With r²SCAN+U, we obtain for Al2Ti3O5 (#51) a volume of 10.5 Å³/atom.

Calculations on MoBr2 (#14) with r²SCAN+U+rVV10 yield a volume of 29.8 Å³/atom.

With r²SCANh, we obtain for Pd2TiO6 (#136) a volume of 10.4 Å³/atom.

Calculations on Sr2NiGa5Si (Cmcm) with DFT (r2SCAN) yield a volume of 20.0 Å³/atom.

With DFT (r2SCAN), we obtain for Ge2MoN4 (#11) a volume of 13.0 Å³/atom.

Calculations on CrMn2SiC (#63) with DFT (r2SCAN) yield a volume of 11.2 Å³/atom.

With DFT (PBEsol), we obtain for ZrMnSi (#62) a volume of 15.1 Å³/atom.

With r²SCAN+rVV10, we obtain for Sc2SiTe5 (#2) (spin-unpolarized) a volume of 30.6 Å³/atom.

As measured, MnS (F-43m) has a volume of 21.95 Å³/atom (diffraction). Calculations on MnS (#164) with r²SCAN+rVV10 yield a volume of 20.0 Å³/atom.

Calculations on LaPtNbO6 (#7) with DFT (r2SCAN) yield a volume of 12.9 Å³/atom.

Calculations on Nb6Mn6BeSi3As2 (P321) with DFT (r2SCAN) yield a volume of 14.5 Å³/atom.

With r²SCAN+rVV10, we obtain for SnOS (#87) a volume of 17.4 Å³/atom.